Calculated properties

At the DFT-HSE06 level, a Cl atom occupying a Te lattice site (Cl$_\text{Te}$) (site 2 of 2) in ordered ZnS$_{0.75}$Te$_{0.25}$ [R3m, rhombohedral] (1 in 6) shows a theoretical largest energy gap near the Fermi level of 0.882 eV and a theoretical electronic gap between occupied and empty levels of 0.000 eV.
According to mBEEF, chalcopyrite AgInTe$_2$ has a theoretical largest energy gap near the Fermi level of 0.446 eV and a theoretical electronic gap between occupied and empty levels of 0.446 eV. In the lab, it shows a band gap of 0.96 eV.
At the DFT-PBEsol level, a neutral P vacancy (V$_\text{P}$) (next to 2 Al and 2 In) in ordered In$_{0.5}$Al$_{0.5}$P [Aem2, orthorhombic] (32-atom cell) shows a theoretical largest energy gap near the Fermi level of 0.505 eV and a theoretical electronic gap between occupied and empty levels of 0.000 eV. In the lab, In0.5Al0.5P (zincblende random alloy, F-43m) shows a smallest direct gap of 2.6 eV (film, low-temperature optical absorption).
At the rVV10 level, the neutral P self-interstitial (P$_\text{i}$) in AlPS$_4$ [C2/m, monoclinic] (48-atom cell) (remark: doubtful: the cell isn't fully relaxed) shows a theoretical largest energy gap near the Fermi level of 0.749 eV and a theoretical electronic gap between occupied and empty levels of 0.504 eV.
At the DFT-r2SCAN level, neutral Xe in an interstitial position (Xe$_\text{i}$) in BaMnZnF$_6$ [P312, trigonal] (27-atom cell) shows a theoretical largest energy gap near the Fermi level of 3.031 eV and a theoretical electronic gap between occupied and empty levels of 3.031 eV.
At the BEEF-vdW level, an As atom occupying an O lattice site (As$_\text{O}$) in HfGeO$_4$ [I4$_1$/a, tetragonal] (1 in 16) shows a theoretical largest energy gap near the Fermi level of 1.308 eV and a theoretical electronic gap between occupied and empty levels of 0.191 eV.
At the DD-RSH-CAM level, a Te atom occupying a Br lattice site (Te$_\text{Br}$) (5-fold site) in CsBeBr$_3$ [C2/m, monoclinic] (1 in 24) (remark: doubtful) shows a theoretical largest energy gap near the Fermi level of 3.411 eV.
At the DFT-HSE06 level, ilmenite-type ZnGeO3 [R-3] shows a theoretical largest energy gap near the Fermi level of 4.447 eV and a theoretical electronic gap between occupied and empty levels of 4.447 eV.
According to HSE06+D3(BJ), a Bi atom occupying a Hf lattice site (Bi$_\text{Hf}$) in HfSnPt$_2$Se$_8$ [P2/m, monoclinic] (1 in 4) has a theoretical largest energy gap near the Fermi level of 0.349 eV and a theoretical electronic gap between occupied and empty levels of 0.000 eV.
According to DD-RSH-CAM, a neutral Cu vacancy (V$_\text{Cu}$) in KCuHfS$_3$ [Cmcm, orthorhombic] (36-atom cell) has a theoretical largest energy gap near the Fermi level of 1.339 eV and a highest spin magnetic moment among all atomic sites of 0.094 Bohr magnetons. Experimentally, KCuHfS3 (Cmcm) has an optical gap of 1.7 eV (roughly, at an unstated temperature, by diffuse reflectance, on a powder).
According to DD-PBE0, Zn6S2Se3Te [Cm] has a theoretical largest energy gap near the Fermi level of 2.131 eV and a theoretical electronic gap between occupied and empty levels of 2.131 eV.
According to DFT-HSE06, a Se atom occupying a Br lattice site (Se$_\text{Br}$) in a sheet of LaBrI$_2$ (1 in 8) has a theoretical largest energy gap near the Fermi level of 1.909 eV, a theoretical electronic gap between occupied and empty levels of 1.633 eV, a total spin magnetic moment of the cell of 1 Bohr magnetons and a highest spin magnetic moment among all atomic sites of 0.690 Bohr magnetons.
At the DFT-HSE06 level, a neutral B vacancy (V$_\text{B}$) in BaBiBO$_4$ [P-1, triclinic] (28-atom cell) shows a theoretical largest energy gap near the Fermi level of 2.591 eV, a theoretical electronic gap between occupied and empty levels of 2.591 eV, a total spin magnetic moment of the cell of 1 Bohr magnetons and a highest spin magnetic moment among all atomic sites of 0.702 Bohr magnetons.
According to PBEsol+D3(BJ), a neutral N vacancy (V$_\text{N}$) (next to 1 B) in AlBN$_2$ [P3m1, trigonal] (36-atom cell) has a theoretical largest energy gap near the Fermi level of 2.688 eV and a theoretical electronic gap between occupied and empty levels of 0.494 eV.
At the r2SCAN+D3(BJ) level, a Sn atom occupying a Bi lattice site (Sn$_\text{Bi}$) in Sr$_3$Bi$_2$ [R-3c, rhombohedral] (1 in 12) shows a theoretical largest energy gap near the Fermi level of 0.291 eV and a theoretical electronic gap between occupied and empty levels of 0.291 eV.
At the B3LYP level, ordered Mg$_{0.25}$Hg$_{0.25}$Zn$_{0.5}$Se [I-42m, tetragonal] shows a theoretical largest energy gap near the Fermi level of 2.239 eV and a theoretical electronic gap between occupied and empty levels of 2.239 eV.
At the DD-RSH-CAM level, the neutral S self-interstitial (S$_\text{i}$) in CuHgSI [Pna2$_1$, orthorhombic] (32-atom cell) shows a theoretical largest energy gap near the Fermi level of 2.033 eV and a theoretical electronic gap between occupied and empty levels of 2.033 eV.
At the DFT-r2SCAN level, a Te atom occupying a Sn lattice site (Te$_\text{Sn}$) in Ca$_2$SnO$_4$ [Pbam, orthorhombic] (1 in 8) shows a theoretical largest energy gap near the Fermi level of 1.927 eV and a theoretical electronic gap between occupied and empty levels of 1.927 eV. When undoped Ca2SnO4 (Pbam) is measured, the band gap is 5.05 eV.
According to HSEsol, a Cd atom occupying a B lattice site (Cd$_\text{B}$) in Mg$_3$BN$_3$ [P4/mmm, tetragonal] (1 in 4) has a theoretical largest energy gap near the Fermi level of 1.282 eV, a theoretical electronic gap between occupied and empty levels of 0.000 eV, a total spin magnetic moment of the cell of 1 Bohr magnetons and a highest spin magnetic moment among all atomic sites of 0.206 Bohr magnetons.
At the OFR2 level, a Cd atom occupying a Zn lattice site (Cd$_\text{Zn}$) (site 4 of 7) in Zn$_7$S$_4$Se$_3$ [Cm, monoclinic] (1 in 14) shows a theoretical largest energy gap near the Fermi level of 1.607 eV and a theoretical electronic gap between occupied and empty levels of 1.607 eV.
At the DFT-HSE06 level, a neutral H vacancy (V$_\text{H}$) in kieserite-type H$_2$NiSeO$_5$ (36-atom cell) shows a theoretical largest energy gap near the Fermi level of 3.001 eV, a theoretical electronic gap between occupied and empty levels of 1.296 eV, a total spin magnetic moment of the cell of 7 Bohr magnetons and a highest spin magnetic moment among all atomic sites of 1.749 Bohr magnetons.
According to DFT-HSE06, a N atom occupying an O lattice site (N$_\text{O}$) (site 2 of 2) in Mg$_2$VO$_3$ [Immm, orthorhombic] (1 in 18) has a theoretical largest energy gap near the Fermi level of 2.239 eV and a theoretical electronic gap between occupied and empty levels of 0.000 eV.
At the LAK level, S substituting for O (site 7 of 7) in La2Zr2GeO9 [C2/m] (1 in 18) shows a theoretical largest energy gap near the Fermi level of 4.146 eV and a theoretical electronic gap between occupied and empty levels of 4.146 eV.
According to DFT-HSE06, ordered Sn$_{0.125}$Ge$_{0.875}$ [P-4m2, tetragonal] has a theoretical largest energy gap near the Fermi level of 0.338 eV and a theoretical electronic gap between occupied and empty levels of 0.338 eV. As measured, Sn0.125Ge0.875 (alloy, Fd-3m) has a band gap of 0.46 eV (film, 295 K, photoluminescence peak).